Calculated properties

tetragonal TiCo3 [I4/mmm] by DFT-PBEsol → volume 11.3 Å³/atom; vs experiment: TiCo3 (Pm-3m): volume 11.80 Å³/atom (diffraction)
monoclinic BaAu2Bi2 [P21/m] by DFT-r2SCAN → volume 28.9 Å³/atom
tetragonal ordered In0.5Ga0.5Sb [P4/mmm], +2% uniaxial strain parallel to [110] by DFT-PBEsol → volume 25.8 Å³/atom
monoclinic SrYLuF8 [C2/c] by DFT-HSE06 → volume 13.2 Å³/atom
Ti3VCrN5 [R3m] by DFT-PBEsol → volume 8.9 Å³/atom
rhombohedral barium bismuthate, -3% uniaxial strain parallel to [0001] by SCAN+rVV10 → volume 16.2 Å³/atom; vs experiment: unstrained BaBiO3 (R-3): volume 16.58 Å³/atom (diffraction)
CoNiAu2Sn8 [Pmmm] by DFT-PBEsol → volume 22.1 Å³/atom
Ni2AuIn2 [P3m1], at 8 GPa by DFT-HSE06 → volume 15.9 Å³/atom